First-principles data

With hybrid DFT (HSE06), we obtain for NaBa5(BO3)3Te in I4/mcm a cell volume per atom of 18.2 Å3/atom.
With DFT (r2SCAN), we obtain for monoclinic Pb2YSbO6 in P21/c, monoclinic a cell volume per atom of 14.5 Å3/atom. When Pb2YSbO6 (C2/c) is measured, the volume is 14.33 Å³/atom (300 K, diffraction).
Calculations on triclinic Zn8Ge6IrNbO24 in P-1, triclinic with r2SCANh yield a cell volume per atom of 9.5 Å3/atom.
Calculations on rhombohedral Ba2PtZn in R3m, rhombohedral with r2SCAN+rVV10 yield a cell volume per atom of 36.7 Å3/atom.
With DFT (r2SCAN), we obtain for monoclinic CaZr4O4 in P2/m, monoclinic a cell volume per atom of 16.5 Å3/atom.
With DFT (r2SCAN), we obtain for monoclinic Co2SiP in C2/m, monoclinic a cell volume per atom of 11.6 Å3/atom.
Calculations on Pb3Bi24ThTe12Se12S4 in Cm with DFT (r2SCAN) yield a cell volume per atom of 33.0 Å3/atom.
With DFT (r2SCAN), we obtain for monoclinic Bi2Zr6O15 in P21, monoclinic a cell volume per atom of 12.9 Å3/atom.
With r2SCAN+rVV10, we obtain for orthorhombic PdIn2O4 in Immm, orthorhombic a cell volume per atom of 13.2 Å3/atom.
With DFT (r2SCAN), we obtain for MnFe14Ge in Cmmm a cell volume per atom of 11.9 Å3/atom.
Calculations on rhombohedral Zr2Fe3Pd in R-3m, rhombohedral with DFT (r2SCAN) yield a cell volume per atom of 15.5 Å3/atom.
Calculations on monoclinic Rh3In2Al in P2/m, monoclinic with DFT (r2SCAN) yield a cell volume per atom of 15.4 Å3/atom.
Calculations on tetragonal MgGa2GeP4 in I-42m, tetragonal with DFT (r2SCAN) yield a cell volume per atom of 21.1 Å3/atom.
Calculations on triclinic MgNiIn4Al4F30 in P-1, triclinic with r2SCAN+rVV10 yield a cell volume per atom of 11.7 Å3/atom.
Calculations on monoclinic SrFeO4 in P21/c, monoclinic with DFT (r2SCAN) yield a cell volume per atom of 14.1 Å3/atom.
With DFT (r2SCAN), we obtain for Sc4Os2N in Fd-3m a cell volume per atom of 16.2 Å3/atom.
Calculations on triclinic TlGe23Si11O68(AsO4) in P1, triclinic with DFT (r2SCAN) yield a cell volume per atom of 15.1 Å3/atom.
Calculations on triclinic BaSbF7 in P-1, triclinic with DFT (r2SCAN) yield a cell volume per atom of 14.8 Å3/atom.
Calculations on orthorhombic EuHfS3 in Pnma, orthorhombic with DFT (r2SCAN) yield a cell volume per atom of 22.6 Å3/atom.
Calculations on hexagonal ScCuSb in P-6m2, hexagonal with DFT (r2SCAN) yield a cell volume per atom of 19.8 Å3/atom.
Calculations on NiPd3Pt2 in P4/mmm with DFT (r2SCAN) yield a cell volume per atom of 14.4 Å3/atom.
Calculations on rhombohedral SrSn2As2 in R-3m, rhombohedral with rev-vdW-DF2 yield a cell volume per atom of 28.1 Å3/atom. When it is measured, the volume is 27.27 Å³/atom (diffraction).
With DFT (r2SCAN), we obtain for AcGe2 in Cmmm a cell volume per atom of 26.4 Å3/atom.
With DFT (PBEsol), we obtain for monoclinic KBiS2 in C2/c, monoclinic a cell volume per atom of 28.7 Å3/atom. As measured, KBiS2 (R-3m) has a volume of 27.18 Å³/atom (293 K, diffraction).
Calculations on monoclinic MgUZr22O24N16 in Pm, monoclinic with r2SCANh yield a cell volume per atom of 14.3 Å3/atom.
With r2SCAN+U, we obtain for orthorhombic Ga3CrO6 in Amm2, orthorhombic a cell volume per atom of 10.5 Å3/atom.
With DFT (r2SCAN), we obtain for tetragonal Zr4TiAgIn2 in I4/mcm, tetragonal a cell volume per atom of 21.5 Å3/atom.
With r2SCAN+rVV10, we obtain for trigonal ScHf2Ge4VSe12 in P3, trigonal a cell volume per atom of 24.3 Å3/atom.
With DFT (r2SCAN), we obtain for hexagonal Os3Ir in P63/mmc, hexagonal a cell volume per atom of 14.1 Å3/atom.
With r2SCAN+rVV10, we obtain for hexagonal ordered CoSb0.5As0.5 in P-6m2, hexagonal a cell volume per atom of 14.9 Å3/atom.
With DFT (PBEsol), we obtain for Co21Si2C6 in Fm-3m a cell volume per atom of 9.0 Å3/atom.
With r2SCAN+rVV10, we obtain for hexagonal TaHS2 in P-62c, hexagonal a cell volume per atom of 15.8 Å3/atom.